First-principles data

- 4H-BaMnO3, (11-20) biaxial strain, ε = +3%: HSE06 (remark: not the ground state) calculated electronic band gap 2.24 eV
- La3Sc3Zn2C2 (P-4m2, no. 115): PBEsol calculated electronic band gap 0.00 eV
- B4N3P (P-6m2, no. 187): PBE+D3(BJ) volume per atom 10.6 A^3/atom
- Hf3SnC2 (P-3m1, no. 164): PET-OMat-S (machine-learned potential) volume per atom 18.3 A^3/atom
- K5ClBr4 (I4/mmm, no. 139): PBEsol+D3 lowest optical-branch frequency at the BZ center (negative for an imaginary mode) 24.01 1/cm
- ScSi3 (Pm-3m, no. 221): PBE volume per atom 15.6 A^3/atom
- MgHfTa2O8 (P2, no. 3), fixed MgTiTa2O8 cell: MACE-MPA-0 (machine-learned potential) B0 184 GPa
- Ba2FeNbO6 (P4/mmm), -3% biaxial strain in the (110) plane, other dimensions held: r2SCAN+rVV10 (remark: not the ground state) calculated electronic band gap 0.00 eV
- CdCl2 (R-3m, no. 166), uniaxially strained by -1.5% along [1-100]: PBE+D3(BJ) c-axis lattice parameter 17.55 Å, mass density 4.077 g/cm³, mean nearest-neighbour distance 2.637 Å, minimum first-shell distance around Cd 2.637 Å, longest Cd bond length in the first coordination shell 2.659 Å, mean ε_trans 0.511 %; vs measured: unstrained CdCl2 (R-3m): density 4.05 g/cm³ (given as relative density); unstrained CdCl2 (hexagonal, R-3m): a = 3.854, c = 17.46 Å
- SbS (P6_3/mmc, no. 194): SevenNet-0 (machine-learned potential) volume per atom 22.9 A^3/atom
- TaMo2W4Al (P4/mmm, no. 123): MACE-MPA-0 (machine-learned potential) volume per atom 16.0 A^3/atom
- SnGeSe2 (Pmc2_1, no. 26): PBE (remark: doubtful: the k-points may have missed a band edge, or a crossing of bands) me* 0.23 m_e
- MgCoO2 (P3m1, no. 156): PBE (remark: not the ground state; doubtful) me* 1.52 m_e
- RhNiCuAl (P4mm, no. 99): MACE-MPA-0 (machine-learned potential) (remark: doubtful: it relaxed to a cell whose proportions differ from the given one's by over 8%) E_f -0.23 eV per atom
- VCl3, sheet, +1.2% biaxial strain in its plane: SevenNet-0 (machine-learned potential) strain-induced change in total energy 0.753 meV/atom, average in-plane stress (tensile positive) 0.251 N/m
- Nb2AsP (Imm2, no. 44), (001) biaxial strain, ε = +1%: RPBE strain-induced change in total energy 3.207 meV/atom, avg. in-plane stress (+ = tension) 3.022 GPa
- Al4P2NSb (Pmm2, no. 25): PBEsol lowest optical-branch frequency at the BZ center (negative for an imaginary mode) 70.29 1/cm
- α-GeTe (R3m), -0.8% biaxial strain in the (11-20) plane: LDA volume per atom 25.8 A^3/atom; vs measured: unstrained GeTe (Fm-3m): volume 27.16 Å³/atom (diffraction)
- Fe (Im-3m, no. 229), initial space group Fmmm, No. 69: PBEsol B0 227 GPa; vs measured: bulk modulus 160 GPa (approximate value)
- Fe2Pt2Cu3 (I4/mmm, no. 139): PBE volume per atom 13.2 A^3/atom
- WReSe4 (P-6m2): LDA near-Fermi-level density of states (DOS, window half-width ≈ 0.2 eV) 0.556 states/eV per atom
- BaPCl (Cc, no. 9): r2SCAN calculated minimum direct band gap 1.099 eV
- NbAs (P6_3/mmc, no. 194): LAK near-Fermi-level density of states (DOS, window half-width ≈ 0.2 eV) 0.557 states/eV per atom
- PTeAsSe2, sheet, +1.5% uniaxial strain in its plane, at right angles to a shortest lattice vector: MACE-MPA-0 (machine-learned potential) (remark: doubtful: it relaxed to a cell whose proportions differ from the given one's by over 8%) strain-induced change in total energy 0.119 meV/atom, uniaxial stress (tension positive) 0.034 N/m